First-principles data

tetragonal Ag$_{8}$Fe (I4/mmm) by r²SCAN (remark: not the ground state; doubtful: the run may have ended in a false, metastable or unconverged electronic or spin state) → density of states N(E) averaged over approximately E$_{F}$ ± 0.2 eV 0.367 states/eV per atom, spin polarisation in the vicinity of the Fermi level -32.03 %
orthorhombic Cu$_{2}$GeSTe$_{2}$ (Imm2), [100], [010] shear strain component = +2.25% by HSE → density of states N(E) averaged over approximately E$_{F}$ ± 0.2 eV 0.127 states/eV per atom, strain energy 0.734 meV atom⁻¹, τ 0.438 GPa
CaGe2P2 (R-3m), -1.6% biaxial strain in the (0001) plane by r2SCAN-L → density of states N(E) averaged over approximately E$_{F}$ ± 0.2 eV 0.075 states/eV per atom
BiTaTe4 (C2/m) by rev-vdW-DF2 → density of states N(E) averaged over approximately E$_{F}$ ± 0.2 eV 0.408 states/eV per atom
tetragonal Mn$_{2}$SnGe (I4mm), (001) plane strained biaxially by +2% by GGA-PBEsol → density of states N(E) averaged over approximately E$_{F}$ ± 0.2 eV 0.717 states/eV per atom, mean carrier speed at the Fermi energy 1.368 10⁵ m/s, strain energy 9.896 meV atom⁻¹, average of the two in-plane principal stresses (tension taken as positive) 5.105 GPa
fcc Ir (Fm-3m) by vdW-DF-cx → density of states N(E) averaged over approximately E$_{F}$ ± 0.2 eV 0.920 states/eV per atom, mean carrier speed at the Fermi energy 7.882 10⁵ m/s, G$_{VRH}$ 238.2 GPa, isotropic Young's modulus in the Voigt–Reuss–Hill (VRH) scheme 591.7 GPa, C11 631.1 GPa, C12 257.8 GPa; vs experiment: shear modulus = 210 GPa (fcc, 298 K, annealed), Young's modulus = 524 GPa (fcc), C11 = 580 GPa (single crystal, 300 K), C12 = 242 GPa (single crystal, 300 K)
trigonal TiCo$_{2}$As$_{2}$ (P-3m1), uniaxial [1-100] strain of +1% by mBEEF → density of states N(E) averaged over approximately E$_{F}$ ± 0.2 eV 0.680 states/eV per atom
hexagonal Hf$_{3}$Zr$_{3}$PdSb$_{2}$ (P-62m), (0001) plane strained biaxially by +3% by WC → density of states N(E) averaged over approximately E$_{F}$ ± 0.2 eV 0.575 states/eV per atom
PbGe3 (P-4m2), +1% biaxial strain in the (110) plane, other dimensions held by BLYP → density of states N(E) averaged over approximately E$_{F}$ ± 0.2 eV 0.211 states/eV per atom, mean carrier speed at the Fermi energy 5.734 10⁵ m/s, strain energy 1.432 meV atom⁻¹, average of the two in-plane principal stresses (tension taken as positive) 0.690 GPa
tetragonal CoPt$_{3}$ (P4/nmm), cell parameters taken from CoMn$_{3}$ by LDA → density of states N(E) averaged over approximately E$_{F}$ ± 0.2 eV 1.099 states/eV per atom, spin polarisation in the vicinity of the Fermi level -11.51 %, magneto-crystalline anisotropy energy per atom (positive values indicate an easy axis) -0.016 meV atom⁻¹, magnetocrystalline anisotropy energy per unit volume (positive values favor an easy axis) -0.251 MJ/m³, μ$_{orb}$ of the most magnetic element 0.011 Bohr magnetons; vs experiment: Co0.25Pt0.75 (alloy, disordered fcc, Fm-3m): magnetic anisotropy constant = 0.25 MJ/m³ (perpendicular anisotropy energy, (111)-textured 200 Å-class film grown at 200 °C on Pt underlayer)
monoclinic PdCoNiAuIn$_{6}$ (Pm), (001) plane strained biaxially by +3% by LDA → density of states N(E) averaged over approximately E$_{F}$ ± 0.2 eV 0.375 states/eV per atom
CoPdSi4 (R-3m), on the lattice of RuPdSi4 by LDA → density of states N(E) averaged over approximately E$_{F}$ ± 0.2 eV 0.229 states/eV per atom
tetragonal Ti$_{2}$Fe$_{2}$RhPtAl$_{2}$ (P-4m2) by AM05 (remark: doubtful) → density of states N(E) averaged over approximately E$_{F}$ ± 0.2 eV 0.418 states/eV per atom, spin polarisation in the vicinity of the Fermi level 3.92 %, max. atomic spin moment m$_{s}$ 0.832 Bohr magnetons
orthorhombic Pd$_{2}$B (Pnnm), uniaxial [010] strain of -2.4% by HSE → density of states N(E) averaged over approximately E$_{F}$ ± 0.2 eV 0.205 states/eV per atom
tetragonal Ta$_{4}$RhAl (I422) by SOGGA11 → density of states N(E) averaged over approximately E$_{F}$ ± 0.2 eV 1.013 states/eV per atom
orthorhombic GeSi$_{6}$C (Amm2), uniaxial [001] strain of -0.75% by optB86b-vdW → density of states N(E) averaged over approximately E$_{F}$ ± 0.2 eV 0.095 states/eV per atom